DFT results

crystal & symmetry & system & method & remark & result & observed \\
\hline
cubic barium titanium oxide & Pm-3m & - & r2SCAN & - & ΔH$_{f}$ -3.4 eV atom⁻¹ & BaTiO3 (P4mm): formation enthalpy -397.6 kcal/mol (298 K) \\
dicalcium stannate & Pbam & - & r2SCAN & - & cell volume per atom 13 A^3/atom & volume 13.02 Å³/atom (diffraction) \\
HfWSi & P-62m & - & r2SCAN & - & magnetic moment per atom 0.0 μB/atom & - \\
Zr$_{2}$TiN & P6$_{3}$/mmc & - & r2SCAN & the magnetic order is undecided & largest local moment 0.22 μ_B; saturation magnetisation μ_0M_s 0.00 T; magnitude of the spin polarisation of the Fermi-level density of states 0.00 %; energetic preference for ferromagnetism over the lowest-lying alternative ordering -1 meV per magnetic atom & - \\
chalcopyrite zinc silicon diarsenide & - & - & r2SCAN+D4 & - & B$_{0}$ 79 GPa & - \\
beta-tantalum oxide nitride & P2$_{1}$/c & H$_\text{i}$ defect & the study of a defect in HSE06 (with r2SCAN's lattice and size correction) & - & acceptor transition level of the defect above the valence band maximum (HSE06) 2.88 eV; ionisation energy of the defect's deepest level with respect to the nearer band edge (HSE06) 0.28 eV; depth of the hydrogen interstitial donor level below the conduction band edge, from HSE06 0.28 eV; E$_{f}$(H_i⁺, E$_{F}$ = E$_{VBM}$) from HSE06 referenced to H$_{2}$(g) -0.80 eV & - \\
Zr$_{8}$Mo$_{4}$SbO$_{20}$(PO$_{4}$)$_{7}$ & P1 & - & HSE06 & - & cell volume per atom 16 A^3/atom & - \\
NiAs-type PtSb & - & - & r2SCAN+rVV10 & - & cell volume per atom 21 A^3/atom & volume 20.20 Å³/atom (diffraction) \\
magnetoplumbite-type BaM & - & - & r2SCAN+U & - & B$_{0}$ 182 GPa & - \\
FeCo$_{5}$ & Cmmm & - & r2SCAN & - & ΔH$_{f}$ -0.1 eV atom⁻¹ & - \\
Ba2CeMnO5 & Imma & - & r2SCAN+U & - & cell volume per atom 17 A^3/atom & - \\
Ba5Bi3 & P63/mcm & - & r2SCAN & - & density 6.03 g/cm3; energy above the convex hull of competing phases -37 meV/atom; cohesive energy 3.28 eV atom⁻¹ & density 6.31 g/cm³ (Mn5Si3 type, X-ray diffraction) \\